* Fe$_{3}$Pd$_{2}$Ni [#74], biaxially strained by +1.6% in the (001) plane, cell otherwise fixed: r2SCAN net magnetic moment μ 1.8 Bohr magnetons per atom
* CsUZrTe$_{5}$ [#51], shear strain of +1.5% between the [001] and [010] directions: PBEsol+D3(BJ)-ATM (remark: doubtful) net magnetic moment μ 0.2 Bohr magnetons per atom
* KTmSe$_{2}$ [#166]: HSE06 net magnetic moment μ 0.5 Bohr magnetons per atom [measured: saturation moment per atom 1.55 μB (in a saturating field, along c, 2 K, isothermal magnetization)]
* UHg$_{2}$ [#191]: PBEsol net magnetic moment μ 1.1 Bohr magnetons per atom
* ZnNi$_{5}$ [#65]: PBEsol net magnetic moment μ 0.3 Bohr magnetons per atom
* Sr2CoO2ClI [I4mm]: HSE06 net magnetic moment μ 0.4 Bohr magnetons per atom
* Fe6Pt5Ni [Immm], +1% biaxial strain in the (100) plane: r2SCAN net magnetic moment μ 1.8 Bohr magnetons per atom
* Mn$_{3}$Pt$_{2}$Fe$_{3}$ [#166]: r2SCAN (remark: not the ground state) net magnetic moment μ 2.7 Bohr magnetons per atom
* Fe8Au [Immm], spins alternating (001) planes: PBEsol net magnetic moment μ 0.0 Bohr magnetons per atom
* Cr$_{2}$Co$_{3}$Ir$_{3}$ [#69], uniaxially strained by +1.5% along [100]: SOGGA (remark: doubtful) net magnetic moment μ 0.1 Bohr magnetons per atom
* KAgRuCl$_{6}$ [#149]: PBEsol+SOC net magnetic moment μ 0.2 Bohr magnetons per atom
* MnFeSn [#62], biaxial ε$_{∥}$ = -2.4%, (001) plane: HSE06 net magnetic moment μ 2.1 Bohr magnetons per atom
* C$_{30}$H$_{15}$IN$_{9}$ [#1], under 1 GPa: LDA net magnetic moment μ 0.0 Bohr magnetons per atom
* InMn$_{2}$Rh$_{3}$ [#123]: r2SCAN+SOC net magnetic moment μ 1.5 Bohr magnetons per atom
* O [#136], under 4.5 GPa: LDA net magnetic moment μ 1.0 Bohr magnetons per atom
* Mn2Cl2BrI [R3m], -0.5% uniaxial strain along [0001]: HSE06 net magnetic moment μ 1.7 Bohr magnetons per atom
* MnPd4Pt [C2/m], +3% biaxial strain in the (001) plane, other dimensions held: r2SCAN net magnetic moment μ 0.0 Bohr magnetons per atom
* CaCoF$_{5}$ [#12], biaxial ε$_{∥}$ = -3%, (001) plane: TASK net magnetic moment μ 0.0 Bohr magnetons per atom
* AmBi [R-3m]: HSE06 net magnetic moment μ 0.0 Bohr magnetons per atom
* ScNi6Zn [P-6m2]: rev-vdW-DF2 net magnetic moment μ 0.2 Bohr magnetons per atom
* UIr$_{2}$Ge$_{2}$ [#139], biaxial ε$_{∥}$ = +3%, (001) plane: v2-sregTM (remark: not the ground state) net magnetic moment μ 0.5 Bohr magnetons per atom
* Sc$_{3}$PtMn$_{2}$ [#123]: PBEsol net magnetic moment μ 0.5 Bohr magnetons per atom
* VFeNi$_{2}$ [#123], biaxial ε$_{∥}$ = -0.5%, (001) plane: r2SCAN (remark: doubtful) net magnetic moment μ 0.2 Bohr magnetons per atom
* stannite CuMn$_{2}$InSe$_{4}$: r2SCANh net magnetic moment μ 0.0 Bohr magnetons per atom
* NbMoPt$_{6}$ [#123], biaxial ε$_{∥}$ = -1%, (001) plane: PBEsol net magnetic moment μ 0.3 Bohr magnetons per atom
* HfTi$_{2}$Cr$_{2}$N$_{5}$ [#166]: AM05+SOC (remark: not the ground state) net magnetic moment μ 0.5 Bohr magnetons per atom
* BaPbMnZn2As2O2 [I4mm]: PBEsol net magnetic moment μ 0.5 Bohr magnetons per atom
* HgMnSSe [Cm]: PBEsol net magnetic moment μ 1.2 Bohr magnetons per atom
* LiFeBr$_{2}$I$_{2}$ [#5]: HISS net magnetic moment μ 0.0 Bohr magnetons per atom
* Ti$_{2}$Co [#139], uniaxially strained by -1.2% along [110]: PBEsol (remark: doubtful) net magnetic moment μ 0.1 Bohr magnetons per atom
* SnReMoS$_{6}$ [#156]: HSE06 net magnetic moment μ 0.1 Bohr magnetons per atom
* L12 PtNi$_{3}$, uniaxially strained by +3% along [110], zero transverse strain: optPBE-vdW net magnetic moment μ 0.6 Bohr magnetons per atom [measured: unstrained PtNi3 (Cu3Au type (L1_2), ordered, Pm-3m): saturation moment per atom 0.38 μB (annealed, ordered; extrapolated to 0 K)]